- GeSiO4 (Cmmm), neutral H_i, cell size N_atoms = 24: revPBE calculated maximum gap around the Fermi energy 2.596 eV, calculated energy separation between the highest filled and lowest empty states 0.000 eV
- Si6ON7 (P1), two solute atoms far from each other: HSE06@PBE calculated maximum gap around the Fermi energy 4.280 eV, calculated energy separation between the highest filled and lowest empty states 4.280 eV
- Mg2VBr6 (P-31m): HSE06 calculated maximum gap around the Fermi energy 3.777 eV, calculated energy separation between the highest filled and lowest empty states 3.777 eV, maximum atom-resolved spin moment 2.680 Bohr magnetons
- Ge6TeSe5 (Cm), neutral Ge vacancy (site 4 of 4), 36-atom cell: PBEsol calculated maximum gap around the Fermi energy 0.322 eV, calculated energy separation between the highest filled and lowest empty states 0.000 eV
- wurtzite MgO (P6_3mc), Ga_Mg, 1 of 18 replaced: TPSS calculated maximum gap around the Fermi energy 3.211 eV, calculated energy separation between the highest filled and lowest empty states 0.000 eV [measured: undoped MgO (Fm-3m): band gap 7.77 eV (reflectance)]
- Ge3Si5 (R3m): PBEsol calculated maximum gap around the Fermi energy 0.268 eV, calculated energy separation between the highest filled and lowest empty states 0.268 eV
- Cs2MnNiI6 (P-3m1), neutral V_Cs, cell size N_atoms = 30: B3LYP (remark: doubtful) calculated maximum gap around the Fermi energy 1.727 eV
- In3GaSbP3 (R3m): HSE06 calculated maximum gap around the Fermi energy 0.716 eV, calculated energy separation between the highest filled and lowest empty states 0.716 eV
- Mg3ZnO4 (Pm-3m): vdW-DF calculated maximum gap around the Fermi energy 2.697 eV, calculated energy separation between the highest filled and lowest empty states 2.697 eV
- WS2, neutral V_W in a sheet, cell size N_atoms = 36: HSE06@PBE (remark: doubtful) calculated maximum gap around the Fermi energy 0.976 eV
- Mg2ZnO3 (P-3m1), Cu_Mg (site 3 of 3), 1 of 16 replaced: HSE06+D3(BJ) calculated maximum gap around the Fermi energy 2.180 eV, calculated energy separation between the highest filled and lowest empty states 0.000 eV, total magnetic moment per cell 1 Bohr magnetons, maximum atom-resolved spin moment 0.625 Bohr magnetons
- Mg2SSe (R3m), neutral Se_S (site 2 of 2), cell size N_atoms = 32: r2SCAN calculated maximum gap around the Fermi energy 3.486 eV, calculated energy separation between the highest filled and lowest empty states 3.486 eV